PET-MAD-S 1.6 (machine-learned potential) predicts that In4AlGa3N7P (space group No. 6) has an atomic volume of 14.2 Å³/atom.

rev-vdW-DF2 gives PbSi4C3Ge2 (space group No. 160) (at 6 GPa) an atomic volume of 14.4 Å³/atom.

r²SCAN gives Cd5ZnS6 (space group No. 12) an atomic volume of 19.9 Å³/atom.

PBE gives Sc5InN6 (space group No. 65) (biaxially strained by +0.75% in the (100) plane) an atomic volume of 11.9 Å³/atom.

PBEsol predicts that MgCdNF (space group No. 156) (biaxially strained by -1.5% in the (0001) plane) has an atomic volume of 15.1 Å³/atom.

PBE predicts that Ti2Ni2GaP (space group No. 160) has an atomic volume of 14.6 Å³/atom.

LDA predicts that MoRu (space group No. 123) has an atomic volume of 14.0 Å³/atom.

PBEsol predicts that hcp Y (space group P63/mmc) (+0.75% uniaxial strain along [11-20]) has an atomic volume of 31.4 Å³/atom. In the lab, unstrained Y (P63/mmc) shows a volume of 33.01 Å³/atom (diffraction).

PW91 predicts that Fe7W (space group No. 229) has an atomic volume of 11.9 Å³/atom.

revPBE gives rock-salt ZrC (space group Fm-3m) an atomic volume of 13.2 Å³/atom. In experiments on ZrC (Fm-3m), the volume is 12.98 Å³/atom (298 K, diffraction).

PBEsol predicts that MgCrO4 (space group Cmcm) has an atomic volume of 12.1 Å³/atom. Experimentally, it has a volume of 11.78 Å³/atom (diffraction).

PBE predicts that Ga3Al2P4As (space group No. 160) has an atomic volume of 21.4 Å³/atom.

RPBE gives B4 MgO an atomic volume of 12.8 Å³/atom. As measured, MgO (Fm-3m) has a volume of 9.33 Å³/atom (diffraction).

PBEsol gives GeSi3 (space group No. 115) (biaxially strained by -3% in the (001) plane) an atomic volume of 20.0 Å³/atom.

PBEsol predicts that SrCaTi2O6 (space group No. 99) has an atomic volume of 11.7 Å³/atom.

LDA gives Al3InN4 (space group No. 221) (at 3 GPa) an atomic volume of 9.3 Å³/atom.

MACE-MPA-0 (machine-learned potential) gives orthorhombic tridymite (SiO2) (space group No. 20) (-1% axial strain in the [001] direction) an atomic volume of 15.7 Å³/atom. As measured, unstrained SiO2 (C2221) has a volume of 15.08 Å³/atom (diffraction).

PBE gives IrCo2 (space group P3m1) (-0.5% uniaxial strain along [1-100]) an atomic volume of 12.4 Å³/atom.

PET-OMAD-S (machine-learned potential) gives SnSi7C8 (space group No. 6) (biaxially strained by +1.5% in the (001) plane) an atomic volume of 11.3 Å³/atom.

MACE-MPA-0 (machine-learned potential) gives Ga7AlP8 (space group P-4m2) an atomic volume of 20.9 Å³/atom.

r²SCAN predicts that RhSb3 (space group Im-3) has an atomic volume of 25.2 Å³/atom. Measurements on it find a volume of 24.59 Å³/atom (diffraction).

MACE-MPA-0 (machine-learned potential) gives CoPt2NiSi4 (space group No. 6) (at 6 GPa) an atomic volume of 13.2 Å³/atom.

GFN1-xTB (tight binding) predicts that NbMoS3Se (space group No. 156) (at 1.5 GPa) (remark: doubtful: it relaxed to a cell whose proportions differ from the given one's by over 8%) has an atomic volume of 16.9 Å³/atom.

SevenNet-l3i5 (machine-learned potential) gives Heusler MnNi2Sb an atomic volume of 13.9 Å³/atom. As measured, it has a volume of 13.50 Å³/atom (diffraction).